crystal	space group	case	experiment	theory	remark	result
Mo2SSeTe2	R3m	-	-	HISS	-	calculated VBM–CBM gap 0.8 eV
CaPtGaAl2	I4mm	-	-	DFT-HSE06	-	calculated VBM–CBM gap 0.0 eV
alpha-SnS	Pnma	+3% biaxial strain in the (001) plane	-	DFT-r2SCAN	-	ΔE vs. the undeformed cell 4.797 meV atom⁻¹; mean biaxial stress (tension positive) 0.974 GPa
Zn2SSe	P3m1	-	-	DFT-r2SCAN	-	calculated VBM–CBM gap 2.1 eV
Mg3VO4	P2/c	(100) in-plane biaxial strain of -2.4%	-	r²SCAN0	-	calculated VBM–CBM gap 5.0 eV
Fe5Co	Cmmm	-	-	v2-sregTM	-	net magnetic moment μ 2.4 μB per atom
RbCuSeTe2	C2/c	-	-	r²SCAN+D4+SOC	doubtful: it includes the strain energy of another functional's geometry	ΔH_f -0.4 eV/atom
Li2TlGaTe4	I-4	+2% strain along [001], no Poisson relaxation	-	PBEsol+D3(BJ)	-	calculated smallest direct gap 1.141 eV
MgZrCu	P4/nmm	-	-	r²SCAN+SOC	-	density of states within about 0.2 eV of the Fermi energy 0.385 states/eV per atom
In2Ga2AsP3	R3m	-	-	vdW-DF-cx	doubtful: it includes the strain energy of another functional's geometry	mixing enthalpy with respect to R-3m InGaP2 and R-3m InGaAs2 4.619 meV atom⁻¹
NaLiCdO2	P3m1	(11-20) in-plane biaxial strain of +3%	-	AM05	-	volume 13 Å^3/atom
GaInS3	Cmc2_1	-	-	PBEsol+D3(BJ)	-	ΔH_f -0.7 eV/atom
Zr3MoIr2	Cmmm	fixed Ti3MoIr2 cell	-	DFT (LDA)	-	density of states within about 0.2 eV of the Fermi energy 0.457 states/eV per atom
ScZr2N3	Immm	-	-	PET-MAD-S 1.6 (machine-learned potential)	without LO-TO splitting	highest-frequency Γ mode without LO–TO splitting 507 cm⁻¹
GeSi4C5	P3m1	fixed SnSi4C5 cell	-	HSE06+BSE	-	refractive index at 589 nm including excitonic effects 2.740
Ag2ZnHfTe4	I-4	-	-	SevenNet-l3i5 (machine-learned potential)	-	volume 33 Å^3/atom
Ta2Ti2MoP5	P-6m2	-	-	DFT-HSE06	-	density of states within about 0.2 eV of the Fermi energy 0.285 states/eV per atom; spin polarization around the Fermi energy -35.49 %; largest local spin magnetic moment μ_spin 0.558 Bohr magnetons
HfZrCGe	P-6m2	-	-	r²SCAN+SOC	-	density of states within about 0.2 eV of the Fermi energy 0.348 states/eV per atom
CoSi2	I4/mcm	on the lattice of CoGe2	-	DFT-PBEsol	-	density of states within about 0.4 eV of the Fermi energy 0.431 states/eV per atom; highest Gamma-point phonon wavenumber of the calculated cell 328.7 cm⁻¹
In2Sn2IBr5	Cm	-	-	PET-MAD-S 1.6 (machine-learned potential)	-	transverse sound velocity v_t of the polycrystalline aggregate 0.858 km s⁻¹; θ_D from elastic constants 85.91 K
zinc-blende AlAs	F-43m	-0.75% biaxial strain in the (110) plane	unstrained AlAs (F-43m): volume 22.67 Å³/atom (diffraction)	PET-OMat-S (machine-learned potential)	-	volume 23 Å^3/atom
Hf2Ti2CN3	Pmmm	-	-	DFT-PBEsol	without LO-TO splitting	highest-frequency Γ mode without LO–TO splitting 710 cm⁻¹
SrCaLa4In2N2	I4/mmm	-	-	DFT-PBEsol	-	K_0 64 GPa
Mg2Pd3Sb	P-3m1	+2.4% equibiaxial strain in (0001), other strain components zero	-	OFR2	doubtful	ΔE vs. the undeformed cell 14.64 meV atom⁻¹